Simulation summary

| Formula | Space group | System | Functional | Remark | Average volume per atom [Å³ per atom] | experimental value |
|---|---|---|---|---|---|---|
| HfTi2SnC4 | P3m1 | - | PET-OMat-S (machine-learned potential) | - | 14.5 | - |
| Cu2GaTi | Fm-3m, no. 225 | - | DFT (LDA) | - | 12.6 | - |
| CaGaH5 | P2_1, no. 4 | +3% (001) biaxial strain | SevenNet-l3i5 (machine-learned potential) | - | 11.1 | - |
| LiO6Pb2Sc | R3, no. 146 | uniaxial strain ∥ [11-20]: +1.6% | DFT-PBEsol | - | 12.6 | - |
| CdGeZn | Cmcm, no. 63 | - | HISS | doubtful: the cell's symmetry or starting geometry may have kept it from a lower structure | 20.1 | - |
| BiK2S4Y | P2/m, no. 10 | uniaxial strain ∥ [100]: +1.5% | DFT-PBEsol | - | 26.0 | - |
| spinel MgV2O4 | Fd-3m | -1.6% uniaxial strain along [001] | DFT-PBEsol | not the ground state | 10.4 | unstrained MgV2O4 (Fd-3m): volume = 10.66 Å³/atom (diffraction) |
| Co4NbTa4W2Zr | Amm2, no. 38 | +1.5% (001) biaxial strain | DFT-HSE06 | - | 15.3 | - |
| CdGeN2 | I-42d, no. 122 | - | r2SCAN-L | - | 13.3 | - |
| CuHfPt2 | I4/mmm, no. 139 | - | DFT-HSE06 | - | 15.5 | - |
| RbCdBiI6 | P312 | at 3 GPa | PET-MAD-S 1.6 (machine-learned potential) | - | 39.8 | - |
| PbSi5Sn2 | Cm, no. 8 | - | MACE-MPA-0 (machine-learned potential) | - | 26.0 | - |
| Mo3Nb5 | P4/mmm, no. 123 | pressurized to 4.5 GPa | DFT-r2SCAN | - | 16.6 | - |
| HfNO2Y | I2_12_12_1, no. 24 | - | DFT-PBEsol | - | 12.8 | - |
| In3NAs2 | P3m1 | -2% biaxial strain in the (10-10) plane | DFT-HSE06 | - | 23.4 | - |
| Cu2HfRb2S4 | C222, no. 21 | - | r2SCAN+SOC | - | 24.2 | - |